Calculated properties

Within LDA, a 2D sheet of molysite (ferric chloride) (space group R-3) (3L) (remark: not the ground state) is found to have a maximum site-projected spin moment of 3.672 μB. Within PBEsol, monoclinic Na2Cu2TeO6 (space group C2/m) is found to have a maximum site-projected spin moment of 0.543 μB. Within HSE06, 1T-chromium ditelluride is found to have a maximum site-projected spin moment of 3.214 μB. Within PBE, tetragonal cadmium copper fluoride CdCuF4 (space group I4/mcm) is found to have a maximum site-projected spin moment of 0.706 μB. orthorhombic barium cobalt oxide Ba2CoO4 (space group Pnma) was studied in PBE+U (remark: not the ground state), where its maximum site-projected spin moment equals 3.156 μB. Experimentally, Ba2CoO4 (monoclinic, P21/c) has an ordered moment of 2.69 μB (single crystal, for Co, 5 K, single-crystal neutron diffraction). Within HSE06, trigonal hafnium zirconium titanium chloride Hf2ZrTiCl12 (space group P-31m) (remark: doubtful: the k-mesh, or the interpolation on it, may be too coarse) is found to have a maximum site-projected spin moment of 0.815 μB. Within PBE, triclinic silver manganese phosphate (space group P-1) is found to have a maximum site-projected spin moment of 4.499 μB. rhombohedral chromium tribromide was studied in LDA, where its maximum site-projected spin moment equals 3.229 μB. When CrBr3 (R-3) is measured, the ordered moment is 2.74 μB (rhombohedral layered, for Cr, 6 K, neutron powder diffraction). C substituting for N (site 3 of 8) in GeSi5N8 (space group Pm) (1 in 16) was studied in PBE+D3, where its maximum site-projected spin moment equals 0.368 μB. rhombohedral manganese bismuth telluride MnBi2Te4 (space group R-3m) was studied in r²SCAN, where its maximum site-projected spin moment equals 4.343 μB. In the lab, it shows an ordered moment of 4.04 μB (for Mn, 10 K, neutron powder diffraction). Within PBE, Mo_Ta in trirutile magnesium tantalate (site fraction 1/8) (remark: doubtful) is found to have a maximum site-projected spin moment of 0.823 μB. CoMg2Zn2O5 (space group Imm2) was studied in PBE, where its maximum site-projected spin moment equals 2.568 μB and its E_mix (ref. CoZn4O5 and CoMg4O5, both Immm) equals -3.072 meV/atom. The (11-20) surface of O3-type NaCrS2 (space group R-3m) (8.8 Å film) was studied in BLYP, where its maximum site-projected spin moment equals 2.929 μB. hexagonal perovskite rubidium nickel chloride was studied in HSE06, where its maximum site-projected spin moment equals 1.683 μB. In experiments on it, the ordered moment is 1.2 μB (for Ni, neutron diffraction). tetragonal zinc nickel oxide ZnNi2O4 (space group I4_1/a) was studied in HSE06, where its maximum site-projected spin moment equals 0.915 μB. Ga_Pb in tetragonal strontium lead titanium oxide SrPbTi2O6 (space group I4mm) (site fraction 1/4) was studied in PBE (remark: doubtful), where its maximum site-projected spin moment equals 0.371 μB.